First-principles data

GaB2Al3P6 (P31m, trigonal) by DFT-PBEsol → atomic volume 17.1 Å³/atom
Ru2MoW3 (Amm2, orthorhombic) by SCAN → atomic volume 15.0 Å³/atom
Mo2SSe3 (P3m1) by PET-OMAD-S+D3(BJ) (machine-learned potential) → atomic volume 18.0 Å³/atom
zirconium germanate (P21, monoclinic) by rigid-ion Morse (force field) (remark: doubtful: it relaxed to a cell whose proportions differ from the given one's by over 8%) → atomic volume 11.0 Å³/atom [experiment: ZrGeO4 (I41/a): volume = 10.41 Å³/atom (diffraction)]
HgAgAsS3 (Cc, monoclinic) by PET-MAD-S 1.6 (machine-learned potential) → atomic volume 22.8 Å³/atom [experiment: volume = 21.86 Å³/atom (diffraction)]
aluminum antimonate (P3121, trigonal), +1.5% equibiaxial strain in (0001) by PET-OMAD-S (machine-learned potential) → atomic volume 15.9 Å³/atom
Al4As3Sb (Cm, monoclinic), +1.5% equibiaxial strain in (010) by DFT-PBEsol → atomic volume 24.9 Å³/atom
SnGe (Imm2, orthorhombic), +1% equibiaxial strain in (001) by PET-OMAD-S (machine-learned potential) → atomic volume 28.7 Å³/atom